Computed values

formula  space group  system  method  remark  total magnetic moment per atom [μB per atom]  expt.
ZrTi2PbO6  I-42m, no. 121  -  r2SCAN  -  0.20  -
RuCaO3  Imma, no. 74  -  HSEsol  -  0.40  -
Ni  Fd-3m, no. 227  -  LDA  doubtful  0.32  Ni (Fm-3m): saturation moment per atom 0.606 μB (at absolute zero)
Ti3NbSe8  Pm-3m  at 4.5 GPa  PBEsol  doubtful  0.22  -
TiBrCl  P4/nmm, no. 129  -  TPSS  -  0.67  -
B2 FeRh  Pm-3m  -4.5% biaxial strain in the (001) plane, other dimensions held  PBEsol  -  1.99  unstrained FeRh (CsCl-type, Pm-3m): saturation moment per atom 1.85 μB (polycrystal, 52.0 at.% Rh; high-temperature ferromagnetic phase, extrapolated to 0 K, magnetization)
Sn4CrMo  P6222, no. 180  -  PBE  -  0.07  -
bcc Fe  Im-3m  -  LDA  -  2.14  saturation moment per atom 2.22 μB (from saturation magnetisation)
W2CrCN2  Imm2, no. 44  -  LDA  not the ground state  0.39  -
MnFeCo6  P4/mmm  -  PBEsol  doubtful  1.47  -
FeRuNb2  P4/mmm, no. 123  -  r2SCAN  -  0.40  -
CoFePd3Ni3  P-4m2  -  PBEsol  -  1.00  -
Gd2O2Te  I4/mmm, no. 139  -  r2SCAN  -  2.80  -
CoFeMo4B4  P4/m, no. 83  -  PBE  -  0.20  -
AlAuMn2  Pmmm, no. 47  (001) in-plane biaxial strain of +0.75%  PBEsol  -  1.51  -
SnFe6LiGe3  R3m, no. 160  (0001) in-plane biaxial strain of -1.6%  PBE  -  1.03  -
CoAg3  P-6m2  -2% biaxial strain in the (0001) plane  RPBE  -  0.44  -
Ni5PdCoFe7  P4mm, no. 99  (001) in-plane biaxial strain of -1%  vdW-DF-C09  -  1.61  -
FeKF3  I4/mcm, no. 140  -  vdW-DF-C09  -  0.80  -
Ti2MnCdO6  R3, no. 146  shear strain of +3.6% between the [11-20] and [0001] directions  PBE  -  0.50  -
VTi2HfO8  Cmmm, no. 65  -  LDA  -  0.08  -
FeCo  P21/m, no. 11  -  LDA  -  2.10  FeCo (Pm-3m): net moment 2.42 μB/atom (at room temperature, by vibrating sample magnetometry, on an annealed powder)
Re2Se3Te  P3m1, no. 156  using the W2Se3Te cell parameters  PBE+D3(BJ)  -  0.08  -
Mn2Ir2SnSi  Pmn21  -1% biaxial strain in the (001) plane  PBE  -  1.24  -